TaNb₄ (R-3m); PBEsol; elastic constant C33 235.0 GPa; elastic constant C44 53.85 GPa; Poisson's ratio (Hill average) 0.396; longitudinal speed of sound in a polycrystal 4.823 km/s; transverse speed of sound in a polycrystal 2.004 km/s; elastic Debye temperature 259.8 K [expt.: Nb0.8Ta0.2 (alloy, Im-3m): Debye temperature 257 K (calorimetric, low-temperature specific heat)]
Ir₃NiSi₂ (P-4m2); PBEsol; elastic constant C33 425.4 GPa; elastic constant C44 48.69 GPa; Drude plasma energy (mean over directions) 6.870 eV; Drude plasma energy (in the basal plane) 7.057 eV; Drude plasma energy (along c) 6.479 eV; resistivity times mean free path, ρλ (mean over directions) 7.746 10⁻¹⁶ Ω m²
TiVZn₄ (P4/mmm); PBEsol; elastic constant C33 160.6 GPa; elastic constant C44 111.2 GPa; Drude plasma energy (mean over directions) 4.852 eV; Drude plasma energy (in the basal plane) 5.327 eV; Drude plasma energy (along c) 3.725 eV; resistivity times mean free path, ρλ (mean over directions) 10.35 10⁻¹⁶ Ω m²
Ta2CO (P-3m1); PBEsol; elastic constant C33 574.3 GPa; elastic constant C44 154.7 GPa; Poisson's ratio (Hill average) 0.269; longitudinal speed of sound in a polycrystal 5.812 km/s; transverse speed of sound in a polycrystal 3.269 km/s; elastic Debye temperature 485.2 K
HfTaIn4 (P4/mmm); PBEsol; elastic constant C33 207.1 GPa; elastic constant C44 29.84 GPa; Poisson's ratio (Hill average) 0.333
TiNbCN (P4mm); PBEsol; elastic constant C33 682.9 GPa; elastic constant C44 158.5 GPa; Poisson's ratio (Hill average) 0.236; longitudinal speed of sound in a polycrystal 9.139 km/s; transverse speed of sound in a polycrystal 5.372 km/s; elastic Debye temperature 816.6 K [expt.: TiNbCN (alloy, Fm-3m): Poisson's ratio 0.22 (sound velocity)]
Ta₃C₂As (P6₃/mmc); PBEsol; elastic constant C33 418.2 GPa; elastic constant C44 191.7 GPa; Poisson's ratio (Hill average) 0.263; longitudinal speed of sound in a polycrystal 5.739 km/s; transverse speed of sound in a polycrystal 3.256 km/s; elastic Debye temperature 460.3 K
Ca2SCl2 (P-3m1); LDA; elastic constant C33 30.88 GPa; elastic constant C44 13.78 GPa; Poisson's ratio (Hill average) 0.266
LaRh₂Si₂N (I4/mmm); HSE06; elastic constant C33 362.7 GPa; elastic constant C44 76.09 GPa; Poisson's ratio (Hill average) 0.300; longitudinal speed of sound in a polycrystal 6.345 km/s; transverse speed of sound in a polycrystal 3.390 km/s; elastic Debye temperature 450.6 K
ScAl5N6 (P-4m2); PBEsol; elastic constant C33 266.3 GPa; elastic constant C44 96.30 GPa; Poisson's ratio (Hill average) 0.306; longitudinal speed of sound in a polycrystal 9.582 km/s; transverse speed of sound in a polycrystal 5.068 km/s; elastic Debye temperature 756.8 K
Ti5NbRh2 (P-4m2); PBEsol; elastic constant C33 259.3 GPa; elastic constant C44 22.29 GPa; Poisson's ratio (Hill average) 0.417; longitudinal speed of sound in a polycrystal 5.404 km/s; transverse speed of sound in a polycrystal 2.040 km/s; elastic Debye temperature 276.6 K
B₂AsSb (R3m); r2SCAN; elastic constant C33 294.6 GPa; elastic constant C44 97.42 GPa; Poisson's ratio (Hill average) 0.155; Vickers hardness (empirical estimate) 16.05 GPa; longitudinal speed of sound in a polycrystal 6.770 km/s; transverse speed of sound in a polycrystal 4.326 km/s
CaPb₄Se₄S (I4/m); PBEsol; elastic constant C33 137.8 GPa; elastic constant C44 17.69 GPa; highest zone-centre vibration of the computed cell 193.1 cm⁻¹; energy of mixing from CaPb4S5 and CaPb4Se5 in the I4/m structure 4.036 meV/atom; Poisson's ratio (Hill average) 0.269; longitudinal speed of sound in a polycrystal 3.577 km/s
YHfAs (P4/nmm); PBEsol; elastic constant C33 198.7 GPa; elastic constant C44 61.18 GPa; Drude plasma energy (mean over directions) 3.536 eV; Drude plasma energy (in the basal plane) 4.033 eV; Drude plasma energy (along c) 2.232 eV; resistivity times mean free path, ρλ (mean over directions) 14.71 10⁻¹⁶ Ω m²
TlGe₂Sb (I-42d); PBEsol; elastic constant C33 62.77 GPa; elastic constant C44 26.72 GPa; Poisson's ratio (Hill average) 0.297; longitudinal speed of sound in a polycrystal 3.295 km/s; transverse speed of sound in a polycrystal 1.769 km/s; elastic Debye temperature 189.7 K
CaTlO₆I (P312); PBEsol+D3; elastic constant C33 84.28 GPa; elastic constant C44 35.80 GPa; Poisson's ratio (Hill average) 0.315; longitudinal speed of sound in a polycrystal 4.700 km/s; transverse speed of sound in a polycrystal 2.441 km/s; elastic Debye temperature 335.4 K
Co2CuSi2 (P4/mbm); PBEsol; elastic constant C33 420.7 GPa; elastic constant C44 98.46 GPa; Poisson's ratio (Hill average) 0.310; longitudinal speed of sound in a polycrystal 6.912 km/s; transverse speed of sound in a polycrystal 3.627 km/s; elastic Debye temperature 543.1 K
CaSc₂Au₃ (P4/mmm); PBEsol; elastic constant C33 139.7 GPa; elastic constant C44 35.11 GPa; Drude plasma energy (mean over directions) 4.839 eV; Drude plasma energy (in the basal plane) 5.490 eV; Drude plasma energy (along c) 3.158 eV; resistivity times mean free path, ρλ (mean over directions) 12.13 10⁻¹⁶ Ω m²
CuSnBiTe (R3m); PBEsol; elastic constant C33 82.99 GPa; elastic constant C44 11.67 GPa; Poisson's ratio (Hill average) 0.339; longitudinal speed of sound in a polycrystal 3.135 km/s; transverse speed of sound in a polycrystal 1.548 km/s; elastic Debye temperature 165.5 K
HfIr₂Si₂ (I4/mmm); HSE06; elastic constant C33 432.5 GPa; elastic constant C44 92.32 GPa; Poisson's ratio (Hill average) 0.288; longitudinal speed of sound in a polycrystal 5.419 km/s; transverse speed of sound in a polycrystal 2.955 km/s; elastic Debye temperature 396.0 K
SrAl₂Sb₂ (R-3m); PBEsol; elastic constant C33 68.00 GPa; elastic constant C44 28.55 GPa; Poisson's ratio (Hill average) 0.260; longitudinal speed of sound in a polycrystal 4.344 km/s; transverse speed of sound in a polycrystal 2.474 km/s; elastic Debye temperature 264.8 K
Zr₄InC₂Se (P-6m2); PBEsol; elastic constant C33 261.3 GPa; elastic constant C44 102.3 GPa; Poisson's ratio (Hill average) 0.214; longitudinal speed of sound in a polycrystal 6.248 km/s; transverse speed of sound in a polycrystal 3.769 km/s; elastic Debye temperature 482.9 K
Hf2NbC3 (P-3m1); HSE06; elastic constant C33 549.5 GPa; elastic constant C44 228.4 GPa; Poisson's ratio (Hill average) 0.186; longitudinal speed of sound in a polycrystal 7.102 km/s; transverse speed of sound in a polycrystal 4.412 km/s; elastic Debye temperature 633.2 K
GaAl₂BSb₄ (P3m1); PBEsol; elastic constant C33 139.1 GPa; elastic constant C44 26.30 GPa; Poisson's ratio (Hill average) 0.270; Vickers hardness (empirical estimate) 4.848 GPa; longitudinal speed of sound in a polycrystal 4.542 km/s; transverse speed of sound in a polycrystal 2.548 km/s